compound; space group; case; measured; method; shear modulus G [GPa]; Young's modulus [GPa]
Nd2N3; I-43d; -; -; r²SCAN+rVV10; 85; 215
B2 GdCd; -; -; -; r²SCAN; 25; 66
La2H3Se; P-3m1; -; -; r²SCAN; 24; 64
CaCo₂O₄; P2₁/m; -; -; r²SCAN+rVV10; 78; 203
CaCo₂P₂; I4/mmm; ISPIN = 1; -; r²SCAN; 79; 187
ErGa₂; P6/mmm; -; -; PBE; 46.7; 116
BaPtSb; Pnma; -; -; r²SCAN; 30; 79
Ca3Al2Si2B12; I4/mmm; -; -; r²SCAN; 66; 169
AgYTe2; R-3m; -; -; r²SCAN; 14; 39
RbHgScF₆; Pmmm; -; -; r²SCAN+rVV10; 14; 37
ScUO4; C2/c; -; -; r²SCAN; 66; 174
TiTaV₂C₄; I4/mmm; -; -; r²SCAN; 221; 534
CsPbAs; P63mc; -; -; r²SCAN+rVV10; 14; 34
GdFeB₂; Pnma; -; -; r²SCAN; 113; 269
SrIr2SnSi; P4/nmm; -; -; r²SCAN; 51; 136
RbAg₅S₃; P4/nbm; -; -; r²SCAN+rVV10; 16; 44
ScTaVB₆; P6̄m2; ISPIN = 1; -; r²SCAN; 239; 551
ZnBe₄S₅; I4̄; -; -; r²SCAN; 61; 150
ScAlSe₃; R3c; -; -; r²SCAN; 32; 84
La2Rh3Ir3B4; P6/mmm; -; -; r²SCAN; 104; 271
Sr₂As₂O₇; C2/m; -; -; r²SCAN+rVV10; 25; 67
BaIr2GeSi; P4/nmm; -; -; r²SCAN; 56; 136
ScNiB; Pnma; -; -; r²SCAN; 78; 196
Co₃Os₂Si; P6₃/mmc; -; -; r²SCAN; 141; 364
RbAg3S2; C2/m; -; -; r²SCAN+rVV10; 16; 41
NaTl₃Be₂F₈; P3̄m1; -; -; r²SCAN+rVV10; 18; 48
YMgPd₂; Fm3̄m; -; -; r²SCAN; 25; 68
LaAuSn; F4̄3m; -; -; r²SCAN+rVV10; 32; 84
BaB₆; Pm3̄m; -; Young's modulus 385 GPa (CaB6 type); r²SCAN; 139; 319
Li₂NdSn; Fm3̄m; -; -; r²SCAN; 34.5; 84
CuO; P6₂22; -; CuO (C2/c): shear modulus 47 GPa (polycrystal, measured elastic data extrapolated to full density), Young's modulus 125 GPa (polycrystal, measured elastic data extrapolated to full density); PBE; 33; 94
TlSbO2; C2/c; -; -; r²SCAN+rVV10; 17; 42